Calculated properties

Q: What does r²SCAN give for rhombohedral InAlN₂ (indium aluminum nitride) (space group R3̄m, no. 166) (under 6 GPa pressure) (remark: doubtful)?
A: The mean lattice thermal conductivity at 300 K is 17.60 W/(m K), the lattice thermal conductivity along the c axis at 300 K is 18.17 W/(m K) and the mean lattice thermal conductivity at 300 K with a single isotope of each element is 17.62 W/(m K).

Task: estimate the r²SCAN result for orthorhombic intermetallic AgNi₃Al₄ (space group Cmmm, no. 65).
Answer: resistivity at 300 K 9.6 μΩ cm

Q: What does MACE-MPA-0 (machine-learned potential) give for orthorhombic TiTaCN (space group Imm2, no. 44)?
A: The shear modulus (Hill average) is 100.2 GPa, the Young's modulus (Hill average) is 270.5 GPa, the Poisson's ratio (Hill average) is 0.349, the longitudinal speed of sound in a polycrystal is 6.635 km/s, the transverse speed of sound in a polycrystal is 3.194 km/s and the elastic Debye temperature is 484.1 K.

Task: estimate the GGA-PBEsol result for rhombohedral Ru₂GeO (space group R3m, no. 160).
Answer: volume 13.0 Å³ per atom

Task: estimate the HSE result for orthorhombic AlInAsSb (space group Pmm2, no. 25) (under 2 GPa pressure).
Answer: computed smallest direct gap 0.950 eV

Q: What does HSE give for trigonal Pb₂SiGe₃ (space group P3m1, no. 156)?
A: The lowest optical phonon at the zone centre (negative if imaginary) is 31.40 cm⁻¹.

Task: estimate the vdW-DF3-opt1 result for tetragonal intermetallic ZrPdIn₂ (space group P4/mmm, no. 123).
Answer: density of states within about 0.2 eV of the Fermi level 0.416 states/eV per atom and mean Fermi velocity 6.068 10⁵ m/s

Q: What does HSE give for InVO4 (space group Cmcm) (+1.5% shear strain between [010] and [001])?
A: The lowest optical phonon at the zone centre (negative if imaginary) is 109.5 cm⁻¹.

Task: estimate the DFT-LDA result for GaTe (space group R-3m) (remark: without LO-TO splitting).
Answer: highest zone-center phonon frequency 290 cm⁻¹
Measurements on GaTe (C2/m) find a highest zone-centre phonon of 284 cm⁻¹ (Raman scattering).

Task: estimate the MACE-MPA-0 (machine-learned potential) result for tetragonal BaMg₂As₂ (barium magnesium arsenide) (space group I4/mmm, no. 139).
Answer: volume 26.4 Å³ per atom

Q: What does r²SCAN give for trigonal RbK₂Cl₃ (rubidium potassium chloride) (space group P3̄m1, no. 164)?
A: The formation energy is -2.22 eV per atom.

Q: What does r²SCAN give for NaLiLaScTe4 (space group P2/m)?
A: The density is 4.944 g/cm³, the mean distance to the nearest neighbour is 3.051 Å, the lattice constant a is 7.647 Å, the lattice constant b is 4.397 Å, the lattice constant c is 7.660 Å and the β of the conventional cell is 109.2 °.